Simulation summary

Crystal & Space group & System & Method & Remark & Result & experiment \\
\hline
molybdenum dibromide dioxide (MoO$_2$Br$_2$) & Cc & - & r2SCAN+rVV10 & - & calculated smallest direct gap 1.522 eV & - \\
GeSi$_7$ & P3m1 & -1.5% biaxial (10$\bar{1}$0) strain at constant perpendicular cell length & r2SCANh & - & calculated band gap 0.81 eV & - \\
TaAu3Al2 & P4/mmm & - & DFT-LDA & - & volume 15.9 Å³/atom & - \\
inverse perovskite OPbSr$_3$ & - & +2% isotropic strain within the (110) plane & HISS+SOC & - & volume 28.0 Å³/atom & unstrained OPbSr3 (Pm-3m): volume 27.32 Å³/atom (diffraction) \\
V4AlSnC2 & P-6m2 & - & DFT (PBEsol) & - & lowest optical phonon at the zone centre (negative if imaginary) 92.17 cm⁻¹ & - \\
Ga3AlP2Bi2 & Amm2 & - & DFT (r2SCAN) & - & volume 25.6 Å³/atom & - \\
AlAs$_3$Ga$_2$ & I$\bar{4}$m2 & 1.5 GPa & DFT (PBEsol) & - & volume 22.3 Å³/atom & - \\
Ruddlesden–Popper Cd$_2$Cl$_7$Cs$_3$ & - & - & DFT (PBEsol) & - & energy of formation -1.65 eV/atom & - \\
Zn2SiO4 & I-42d & at 9 GPa & SCAN+rVV10 & - & volume 10.7 Å³/atom & Zn2SiO4 (R-3) at ambient pressure: volume 12.42 Å³/atom (diffraction) \\
CdHg$_3$Te$_5$Zn & Imm2 & 2 GPa & Stillinger-Weber (force field) & - & volume 31.3 Å³/atom & - \\
NbRhSn half-Heusler & - & ε_[111] = +0.75%, uniaxial & PET-MAD-S 1.6 (machine-learned potential) & - & volume 19.6 Å³/atom & unstrained NbRhSn (F-43m): volume 19.21 Å³/atom (diffraction) \\
C$_4$CuN$_3$ & Ima2 & - & HSE06+D3 & - & volume 14.7 Å³/atom & - \\
CSi$_5$ & P3m1 & - & DFT (r2SCAN) & - & density 2.516 g/cm³; mean distance to the nearest neighbour 2.130 Å; lattice constant a 3.597 Å; lattice constant c 8.976 Å; mean distance from the Si site to its first shell of neighbours 2.243 Å & - \\
TiMnRhSi & F-43m & - & DFT (PBEsol) & - & energy of formation -0.81 eV/atom & - \\
CaC2N2Se2 & C2/c & - & hybrid DFT (HSE06) & doubtful: the cell may not be fully relaxed; without LO-TO splitting & top optical phonon 2122 cm-1 & - \\
wurtzite ZnS & P63mc & +4.5% shear strain between [1-100] and [0001] & HISS & - & calculated smallest direct gap 3.913 eV; energy relative to the unstrained cell 3.904 meV/atom; shear stress 1.416 GPa & unstrained ZnS (2H, P63mc): band gap 3.91 eV (2 K, gap at Gamma) \\
IrNi$_2$Sr$_2$ & Immm & - & PBEsol+DMFT & - & largest lasting moment of a d shell in the paramagnet 0.110 μB; largest instantaneous moment of a d shell 0.971 μB; mass enhancement of the quasiparticles 1.386 & - \\
anti-Ruddlesden–Popper Bi$_2$Ca$_4$O & - & - & HISS+SOC & - & calculated smallest direct gap 1.475 eV & - \\
Cd$_2$Mg$_2$SSe$_2$Te & P1 & - & PET-OMat-S+D3(BJ) (machine-learned potential) & - & lowest optical phonon at the zone centre (negative if imaginary) 44.76 cm⁻¹ & - \\
AsB$_2$Ga$_2$N$_3$ & Cm & - & DFT (r2SCAN) & without LO-TO splitting & top optical phonon 937 cm-1 & - \\
In$_2$S$_3$Sb$_2$Se$_2$Te & Pm & - & HSE06+D3(BJ) & - & calculated band gap 1.19 eV & - \\
CaGeHfO$_5$ & C2/c & - & DFT (r2SCAN) & - & mean electron mass 0.45 m_e & - \\
GeO$_8$TiZr$_2$ & Pmmm & - & hybrid DFT (HSE06) & - & calculated band gap 2.84 eV & - \\
LuAlB2O6 & R-3 & - & DFT (PBEsol) & - & elastic constant C33 229.6 GPa; elastic constant C44 81.70 GPa; Poisson's ratio (Hill average) 0.285; longitudinal speed of sound in a polycrystal 7.403 km/s; transverse speed of sound in a polycrystal 4.061 km/s; elastic Debye temperature 636.8 K & - \\
sodium ozonide (NaO$_3$) & P2$_1$ & 5 GPa & AM05 & doubtful: the cell's symmetry or starting geometry may have kept it from a lower structure & volume 11.7 Å³/atom & NaO3 (Imm2) at ambient pressure: volume 13.33 Å³/atom (diffraction) \\
B$_2$NP & I$\bar{4}$2d & - & SevenNet-l3i5 (machine-learned potential) & - & bulk modulus 217 GPa & - \\
Br$_6$SeTl$_2$ & I4/m & - & hybrid DFT (HSE06) & - & volume 33.1 Å³/atom & - \\
SiTiW & I4mm & - & SevenNet-l3i5 (machine-learned potential) & - & energy of formation -0.45 eV/atom & - \\
chalcopyrite magnesium silicon arsenide & I$\bar{4}$2d & - & DFT (PBEsol) & - & volume 23.3 Å³/atom & - \\
GaIn$_3$S$_4$ & R3m & - & r2SCAN+D3(BJ) & without LO-TO splitting & top optical phonon 315 cm-1 & - \\
LiS2 & P21/c & - & r2SCANh & - & calculated smallest direct gap 1.382 eV & - \\
CNbOZr & P4/mmm & keeping the ZrNbCN lattice & DFT (r2SCAN) & - & density of states within about 0.2 eV of the Fermi level 0.380 states/eV per atom; mean Fermi velocity 7.664 10⁵ m/s; Drude plasma energy (mean over directions) 7.301 eV; Drude plasma energy (in the basal plane) 8.184 eV; Drude plasma energy (along c) 5.092 eV; resistivity times mean free path, ρλ (mean over directions) 7.484 10⁻¹⁶ Ω m² & - \\